DFT results

At the PBE+rVV10L level, a (100)-oriented surface of WRuN (#129) (film thickness 4.2 Å) shows a density of electronic states g(E) within roughly 0.2 eV on either side of the Fermi level of 0.708 states/eV per atom.
According to DFT-PBEsol, a Si_W[0] center (site 1 of 2) in WSiC2 (#156) (simulation box of 32 atoms) has a density of electronic states g(E) within roughly 0.4 eV on either side of the Fermi level of 0.310 states/eV per atom.
At the DFT-PBE level, Cd6SSe5 (#156) shows a unit cell dimension a of 4.356 Å and a unit-cell edge length c of 21.33 Å.
According to DFT-PBEsol, a Zr_Al[0] center in Zr2AlC MAX phase (32-atom supercell, elemental reference states) has an energy of formation of 0.91 eV.
According to PET-OMAD-S (machine-learned potential), InSb7 (#229) has an incompressibility of 64 GPa.
According to DFT (r2SCAN), a nanosheet of MgSn2Ge3O6 (remark: doubtful: the cell and its end members may not have kept one structure) has a mixing energy relative to isostructural MgSn5O6 and MgGe5O6 sheets of 3.608 meV per atom.
At the DFT-PBE level, a (11-20)-oriented surface of Au6Cu (#166) (film thickness 4.4 Å) shows a nearest-neighbor distance averaged over all atoms of 2.762 Å, a film thickness (nucleus to nucleus) of 2.843 Å and a minimum atomic pair distance r_min of 2.434 Å.
According to PBE+D3(BJ), a V_Se[0] center (site 2 of 3) in bismuth selenide (Bi2Se3) (#62) (simulation box of 40 atoms) has a mean radial shift ⟨Δr⟩ of the defect's first neighbours (negative if inward) of -0.096 Å and a maximum host-atom displacement Δr_max of 0.277 Å.
At the DFT (LDA) level, the (110) surface of MnAuZn2 (P4/mmm) (7.8 Å film) shows a net magnetization of 0.79 μB/atom.
According to DFT (LDA), a (100)-oriented surface of orthorhombic zinc germanium nitride (film thickness 8.2 Å) has an electron affinity (EA) of 4.48 eV.
According to DFT-PBEsol, cubic cesium lead fluoride (#221) has a cell volume per atom of 21.9 Å3/atom. As measured, CsPbF3 (Pm-3m) has a volume of 22.12 Å³/atom (diffraction).
According to PET-OMat-S (machine-learned potential), InGaAlN3 (#156) has a single-crystal elastic constant C44 of 73.80 GPa, a polycrystalline Poisson's ratio ν (Hill average) of 0.260, a Vickers hardness predicted by an empirical model of 13.15 GPa, a polycrystalline longitudinal elastic wave velocity vl of 6.986 km/s, a transverse sound velocity vt of the polycrystalline aggregate of 3.978 km/s and a Debye temperature derived from elastic moduli of 563.5 K.
At the DFT-PBE level, BaPtSb (#187) (remark: doubtful) shows a density of electronic states g(E) within roughly 0.4 eV on either side of the Fermi level of 0.574 states/eV per atom.
According to PET-MAD-S 1.6 (machine-learned potential), B substituting for C in TiTaC2 (R-3m) (1 in 14) has a substitution energy E_sub of 0.54 eV.
According to DFT-PBEsol, a Bi_Sn center (site 1 of 2) in Si3GeSn2 (#156) (12.5% Bi-doped) has a unit cell dimension a of 4.147 Å, a unit-cell edge length c of 10.19 Å, a ⟨d⟩ from the doped site to its 4 NNs of 2.757 Å and a change in cell volume per atom of 1.250 %.
According to PBE+D3(BJ), As substituting for Se (next to 3 Nb) in ScNbS2Se2 (P3m1) (1 in 8) has a unit cell dimension a of 3.497 Å, a unit-cell edge length c of 11.44 Å, a ⟨d⟩ from the doped site to its 3 NNs of 2.625 Å and a change in cell volume per atom of -0.528 %.
According to PET-OMAD-S (machine-learned potential), a Zn_Ge center in TiVSiGe (#6) (-0.8% biaxial strain in the (010) plane (indexed on the ordered cell), 1 in 6) has a substitution energy E_sub of 0.27 eV.
According to DFT (LDA), ordered Ga0.5Al0.5As (#8) (remark: doubtful: it includes the strain energy of another functional's geometry) has a heat of formation of -0.40 eV atom⁻¹.
At the hybrid DFT (HSE06) level, a neutral H interstitial in C (C2/m) (36-atom cell) shows a computed energy of the lowest unoccupied state relative to the highest occupied state of 0.018 eV, a total spin moment ms of the cell of 1 μB and a largest local spin magnetic moment μ_spin of 0.371 μB.
According to DFT-PBEsol, ordered Ta0.5Nb0.5Se4 (#89) has a density of electronic states g(E) within roughly 0.4 eV on either side of the Fermi level of 0.274 states/eV per atom.
At the r²SCAN+D3(BJ) level, ThSe2S (#6) shows a cell volume per atom of 28.1 Å3/atom.
According to HSE06@PBE, the (11-20) surface of NaYO2 (R-3m) (5.1 Å film) has a computed lowest direct bandgap of 3.334 eV.
According to DFT (r2SCAN), Ga substituting for Si (site 2 of 4) in Si6C5Ge (Pmm2) (8.33% Ga) has a unit cell dimension a of 3.137 Å, a unit-cell parameter b of 9.779 Å, a unit-cell edge length c of 4.606 Å, a ⟨d⟩ from the doped site to its 3 NNs of 1.993 Å and a change in cell volume per atom of 1.260 %.
At the PET-OMat-S (machine-learned potential) level, a (010)-oriented surface of B4N3P (#8) (film thickness 5.5 Å) (remark: doubtful: the cells may differ in a second way, such as a distortion that only some of them made, so their differences needn't come from the stated change) shows an E_surf of 0.11 J/m2.
At the DFT-PBE level, a V_Ta[0] center (site 2 of 2) in LiAgTa2O6 (#146) (simulation box of 40 atoms) shows a total spin moment ms of the cell of 1 μB and a largest local spin magnetic moment μ_spin of 0.301 μB.
According to MACE-MPA-0+D3(BJ) (machine-learned potential), ZrSn2GeO8 (#82) (remark: doubtful: the cell and its end members may not have kept one structure) has a formation energy referenced to the I-42m phases of Zr3GeO8 and Sn3GeO8 of 13.45 meV per atom.
According to DFT-PBEsol, a N_i[0] center in w-boron nitride (#186) (simulation box of 36 atoms) has a total spin moment ms of the cell of 1 μB and a largest local spin magnetic moment μ_spin of 0.383 μB.
According to DFT-PBE, ordered Si0.25Ge0.75 (#63) has a cell volume per atom of 23.0 Å3/atom.
According to DFT-PBEsol, MgCd2PAs (#156) (remark: doubtful: the gap is so narrow that the bands may be crossed or inverted) has a computed electronic band gap of 0.13 eV.
According to PW91, Sr4Hf4Pb4BiAs (#1) has a density of electronic states g(E) within roughly 0.4 eV on either side of the Fermi level of 0.651 states/eV per atom.
According to DFT-PBE, a B_i[0] center in Pt3NiAl4 (#146) (-0.5% equibiaxial strain in (0001) ∥ cubic {111}, supercell size: 32 atoms, pure elemental reservoirs) (remark: doubtful: it includes the strain energy of another functional's geometry) has an energy of formation of 2.49 eV.
At the DFT-PBE level, the (101) surface of TlGaTe2 (I4/mcm) (5.3 Å film) shows an electron affinity (EA) of 3.94 eV.